{"formula": "In8PdCe2", "sg": "P4/mmm", "xc": "DFT (PBE)", "heat of formation [eV/atom]": -0.4}
{"formula": "Lu2YbTe4", "sg": "P2/m", "xc": "r²SCAN+rVV10", "heat of formation [eV/atom]": -1.6}
{"formula": "MgCaSiH", "sg": "Pnma", "xc": "DFT (r2SCAN)", "heat of formation [eV/atom]": -0.3}
{"formula": "NbSn2LuO6", "sg": "R-3", "xc": "DFT (r2SCAN)", "heat of formation [eV/atom]": -2.4}
{"formula": "YLi5O4", "sg": "Pmmn", "xc": "DFT (r2SCAN)", "heat of formation [eV/atom]": -2.3}
{"formula": "Pm4S3", "sg": "R-3m", "xc": "r²SCAN+rVV10", "heat of formation [eV/atom]": -2.0}
{"formula": "BaRa3Si2O4", "sg": "Pmn21", "xc": "DFT (r2SCAN)", "heat of formation [eV/atom]": -2.3}
{"formula": "Hf3Tl2Se4Br6", "sg": "P-3", "xc": "r²SCAN+rVV10", "heat of formation [eV/atom]": -1.4}
{"formula": "Li3SbSI4", "sg": "P21", "xc": "r²SCAN+D4", "heat of formation [eV/atom]": -1.0}
{"formula": "CoTiH6", "sg": "R-3m", "xc": "DFT (r2SCAN)", "heat of formation [eV/atom]": 0.0}
{"formula": "AgMgLaLi", "sg": "F-43m", "xc": "DFT (r2SCAN)", "heat of formation [eV/atom]": -0.1}
{"formula": "TlCa2TaO6", "sg": "P21/c", "xc": "r²SCAN+rVV10", "heat of formation [eV/atom]": -2.7}
{"formula": "Na3Au(N3)2", "sg": "P-3m1", "xc": "r²SCAN+rVV10", "heat of formation [eV/atom]": -0.1}
{"formula": "Mg3Nd", "sg": "Pm-3m", "xc": "DFT (PBE)", "heat of formation [eV/atom]": -0.1}
{"formula": "Bi2O2Se", "sg": "I4/mmm", "xc": "DFT (r2SCAN)", "heat of formation [eV/atom]": -1.0, "measured": "formation enthalpy -438 kJ/mol (give or take 0.035, at 298 K, from decomposition pressures)"}
{"formula": "FeLi2Se2", "sg": "Ibam", "xc": "r²SCAN+rVV10", "heat of formation [eV/atom]": -1.0}